Within WC, ordered InTe0.5S0.5 (Ima2) (remark: doubtful: it includes the strain energy of another functional's geometry) is found to have a ΔHf of -0.31 eV/atom.

HgPdSi2 (Cmcm) was studied in r2SCAN, where its N(E) within ~0.2 eV of EF equals 0.434 states/eV per atom.

Within PBE, Cr7Ta6 (R-3m) (remark: without LO-TO splitting) is found to have a highest-frequency Γ mode without LO–TO splitting of 347 cm-1.

Within AM05, ordered Pt2Ge0.5Si0.5 (C2/m) is found to have a N(E) within ~0.2 eV of EF of 0.251 states/eV per atom.

B2 W0.5Mo0.5 ((001)-plane biaxial strain: +1.5%, cell clamped out of plane) was studied in PET-MAD-S 1.6 (machine-learned potential) (remark: without LO-TO splitting), where its highest-frequency Γ mode without LO–TO splitting equals 172 cm-1.

Within LDA, ClMnO3Sr2 (P4/nmm) (AFM stacking of FM (100) layers) (remark: doubtful) is found to have a N(E) within ~0.4 eV of EF of 0.199 states/eV per atom.

CrH2Sc (Pmmm) was studied in PET-OMat-S (machine-learned potential), where its mean atomic volume equals 10.1 Å^3/atom.

Within r2SCAN, LaLuAl2O6 (R32) (-1.2% biaxial strain in the (0001) plane) is found to have a me* of 1.36 m₀.

AuCuSn8 (C222) (under uniaxial strain of +1% in the [010] direction) was studied in PBE (remark: doubtful: the k-mesh, or the interpolation on it, may be too coarse), where its E(ε) − E(0) equals 0.373 meV per atom and its σ (uniaxial, tension positive) equals 0.255 GPa.

Within r²SCAN+rVV10, Ge4SSe3 (Pm) is found to have a computed bandgap of 1.12 eV. Measurements on GeS0.25Se0.75 (alloy, Pnma) find a band gap of 1.27 eV (nanostructure, diffuse reflectance).

layered lithium nickelate ((0001)-plane biaxial strain: +3.6%, cell clamped out of plane) was studied in PBE, where its computed bandgap equals 0.00 eV. In the lab, unstrained LiNiO2 (R-3m) shows a band gap of 0.4 eV (powder).

Within PBEsol, LaBiAl2O6 (P4/mmm) (remark: doubtful) is found to have a direction-averaged hole mass mh (harmonic mean) of 1.194 m₀.

Within Stillinger-Weber (force field), ordered Cd0.5Zn0.5S0.75Se0.25 (P3m1) (ε_biax = +0.5% in the (0001) plane) is found to have a lowest zone-center optical phonon frequency (negative if imaginary) of 31.04 cm-1.

Within PBE, CoRu (Cmme) (keeping the CoFe lattice) is found to have a net magnetization of 0.91 μ_B/atom.

Within optB88-vdW, AlN3Sc2 (Immm) is found to have a direction-averaged hole mass mh (harmonic mean) of 0.399 m₀.

tetragonal lead titanium oxide (P4mm) (under uniaxial strain of +1.6% in the [001] direction) was studied in PBE, where its computed minimum direct band gap equals 2.851 eV.